Calculated properties

monoclinic Sr2Sc3InO8 (Cm, no. 8) / SevenNet-0 (machine-learned potential) / lowest zone-center optical phonon frequency (negative if imaginary) 76.08 cm-1
tetragonal LaNiCuSi2 (I-4m2, no. 119) / BLYP / E_form -0.56 eV/atom
rhombohedral B5P3AsSb (R3m, no. 160) / MACE-MPA-0 (machine-learned potential) / elastic modulus C44 66.32 GPa / ν (Hill average) 0.289 / Vickers hardness (empirical model) 11.11 GPa / longitudinal acoustic velocity (polycrystalline average) 7.649 km/s / polycrystalline shear wave velocity 4.164 km/s / elastic Debye temperature θD 581.6 K
NaCl-type BaO, under 2 GPa pressure / LDA (remark: without LO-TO splitting) / maximum zone-center phonon frequency (no LO-TO splitting) 100 cm-1 [lab value: BaO (Fm-3m) at ambient pressure: highest zone-centre phonon = 146 cm⁻¹ (infrared TO mode)]
monoclinic Zn4Mg2Se4TeS (Cm, no. 8) / r²SCAN / theoretical density 4.468 g/cm^3 / mean NN distance 2.467 angstrom / unit-cell parameter a 15.24 angstrom / b-axis length 4.078 angstrom / c lattice constant 9.768 angstrom / angle between the a and c axes of the conventional cell 105.8 deg
orthorhombic MnAu5 (Cmmm, no. 65) / r²SCAN+rVV10 / N(E) within ~0.2 eV of EF 0.318 states/eV per atom / spin polarization near the Fermi level -20.64 % / largest atomic spin magnetic moment 4.409 μB
tetragonal Ca2PdSn (P4/mmm, no. 123) / BLYP (remark: doubtful: it includes the strain energy of another functional's geometry) / E_form -0.74 eV/atom
Ca2Pt3Sn (R-3m) / PBEsol / E_form -0.90 eV/atom